{"compound": "SnGeSiS6", "space_group": "Cc", "system": "(001) biaxial strain, ε = -2%", "method": "HSE06@PBE", "calculated minimum vertical band gap [eV]": 2.894}
{"compound": "MgCdZn2O4", "space_group": "Pm", "method": "HSE06@PBE", "calculated minimum vertical band gap [eV]": 2.397}
{"compound": "PbCdS2", "space_group": "P3m1", "system": "at 3 GPa", "method": "PBE0@PBE", "calculated minimum vertical band gap [eV]": 3.167}
{"compound": "Cs2SrV4O12", "space_group": "P4/mmm", "method": "PBEsol0", "calculated minimum vertical band gap [eV]": 4.836}
{"compound": "SiC", "space_group": "P3m1", "system": "+1% strain applied along the [0001] axis", "experimental value": "unstrained SiC (3C, F-43m): smallest direct gap = 5.8 eV (X5v-X1c critical point transition, assigned with band calculation, reflectivity)", "method": "HSE06@PBE", "calculated minimum vertical band gap [eV]": 3.930}
{"compound": "MgSnO2", "space_group": "R-3m", "method": "DFT (PBE)", "calculated minimum vertical band gap [eV]": 1.120}
{"compound": "MgZnO2", "space_group": "R-3m", "experimental value": "MgZnO2 (alloy, P63mc): band gap = 4.5 eV (film)", "method": "TPSS", "calculated minimum vertical band gap [eV]": 3.042}
{"compound": "Pb2HfTiO6", "space_group": "P4mm", "method": "GW (G0W0@PBE)", "calculated minimum vertical band gap [eV]": 3.537}